Compound, Space group, experiment, Theory, Result
alpha-La₂W₂O₉, -, -, HSE06, calculated direct band gap 4.51 eV
pyrite-type MgSe₂, No. 205, -, r2SCAN+rVV10, calculated direct band gap 2.13 eV
AgMg2AlS4, Pmn21, -, HSE06, calculated direct band gap 3.91 eV
Sc2OSe2, Pnma, -, HSE06, calculated direct band gap 2.11 eV
TiSn₂O₄, No. 135, "optical gap = 1.5 eV (roughly, the onset of the photovoltage, at an unstated temperature, by surface photovoltage spectroscopy, on a powder), band gap = 1.5 eV (powder, surface photovoltage spectroscopy)", HSEsol, calculated direct band gap 1.93 eV; calculated band-gap energy (incl. SOC) 1.88 eV; density 5.55 g/cc; formation energy with respect to competing phases 45 meV per atom
Sc3SbO7, Cmcm, -, HSE06, calculated direct band gap 5.30 eV; density 4.89 g/cc; formation energy with respect to competing phases 61 meV per atom
CdInAsS, R3m, -, HSE06, calculated direct band gap 0.92 eV
MgSn₂O₃, No. 62, -, HSE06, calculated direct band gap 2.03 eV
BaIn₂P₂, No. 11, -, HSE06, calculated direct band gap 0.91 eV
Mg₃Se₂S, No. 9, -, HSE06, calculated direct band gap 3.81 eV
AgZn2AlTe4, I-42m, -, HSE06, calculated direct band gap 1.98 eV; calculated band-gap energy (incl. SOC) 1.73 eV; density 5.39 g/cc; formation energy with respect to competing phases 5 meV per atom
Ag₂CdSnSe₂S₂, No. 5, -, HSE06, calculated direct band gap 1.19 eV
Al2O3, Pbcn, "Al2O3 (phase not stated): density = 4 g/cm³ (300 K); Al2O3 (sapphire, R-3c): band gap = 9.0 eV (300 K)", HSE06, calculated direct band gap 7.57 eV; density 4.09 g/cc; formation energy with respect to competing phases 101 meV per atom
ordered Mg₀.₈Zn₀.₂Se, No. 160, -, HSE06, calculated direct band gap 2.97 eV; density 3.60 g/cc; formation energy with respect to competing phases 12 meV per atom
SrCaSn, No. 62, -, HSE06, calculated direct band gap 0.67 eV
AgCd₂GaS₄, No. 8, "AgCd2GaS4 (orthorhombic): density = 4.7557 g/cm³ (X-ray density from lattice parameters); AgCd2GaS4 (Pmn21): band gap = 2.28 eV (single crystal, 297 K, optical absorption edge)", HSE06, calculated direct band gap 1.29 eV; density 4.64 g/cc; formation energy with respect to competing phases 59 meV per atom